{"compound": "ordered Ge0.75Si0.25", "space_group": "#115", "system": "uniaxial strain ∥ [100]: +0.75%", "method": "PBE", "c [Å]": 5.668, "mass density [g/cc]": 4.422, "average nearest-neighbor distance [Å]": 2.455, "shortest Ge nearest-neighbour distance [Å]": 2.443, "longest center-to-vertex distance in the Ge coordination polyhedron [Å]": 2.490, "average lateral strain [%]": -0.140}
{"compound": "Sn2GeSe6", "system": "nanosheet, +3% in-plane biaxial strain", "method": "PBEsol", "remark": "without LO-TO splitting", "maximum zone-center phonon frequency (no LO-TO splitting) [cm⁻¹]": 261}
{"compound": "Sn2CGe", "space_group": "#156", "method": "PBE+D3", "remark": "doubtful: it includes the strain energy of another functional's geometry", "formation energy from the elements [eV per atom]": 0.67}
{"compound": "LaY2ScO6", "space_group": "#156", "method": "WC", "formation energy from the elements [eV per atom]": -3.70}
{"compound": "cubic ZrO2", "experiment": "volume = 10.99 Å³/atom (diffraction)", "method": "PBEsol", "cell volume per atom [A^3/atom]": 10.8}
{"compound": "cubic LaAlO3", "space_group": "Pm-3m", "system": "+2% biaxial strain in the (111) plane", "method": "PBE", "total energy per atom referenced to zero strain [meV per atom]": 11.37, "average in-plane normal stress (+ tensile, − compressive) [GPa]": 8.107}
{"compound": "VSeTe", "system": "nanosheet", "method": "PBEsol", "maximum spin magnetic moment on a single atom [μB]": 1.006}
{"compound": "YSc2InN4", "space_group": "#119", "system": "+0.75% equibiaxial strain in (001)", "method": "PBEsol", "perpendicular strain ε⊥ along the (001) normal [%]": -0.484}
{"compound": "Al2PBr", "space_group": "#160", "method": "PBEsol+D3", "cell volume per atom [A^3/atom]": 25.0}
{"compound": "TaS2", "system": "nanosheet, +0.75% in-plane biaxial strain", "method": "PBE", "remark": "without LO-TO splitting", "maximum zone-center phonon frequency (no LO-TO splitting) [cm⁻¹]": 383}
{"compound": "27R-SiC", "system": "-0.5% equibiaxial strain in (0001)", "experiment": "unstrained SiC (4H, P63mc): band gap = 3.26 eV (300 K)", "method": "PBEsol", "calculated energy band gap [eV]": 1.88}
{"compound": "InGaNAs", "space_group": "#160", "method": "PBEsol", "formation energy from the elements [eV per atom]": -0.08}
{"compound": "ordered In0.5Al0.5P0.25Sb0.75", "space_group": "#25", "method": "MACE-MPA-0+D3(BJ) (machine-learned potential)", "formation energy from the elements [eV per atom]": -0.12}
{"compound": "ThSbTe", "space_group": "#129", "method": "SevenNet-0 (machine-learned potential)", "formation energy from the elements [eV per atom]": -1.07}
{"compound": "ZrTaGe2Si2", "space_group": "#5", "method": "PBEsol", "Ta-site bond length averaged over the 14 nearest neighbours [Å]": 2.947}
{"compound": "ordered In0.5Al0.5As0.5Sb0.5", "space_group": "#160", "method": "PBE+D3(BJ)", "lowest Γ-point phonon frequency excluding acoustic modes (imaginary reported as negative) [cm⁻¹]": 44.05}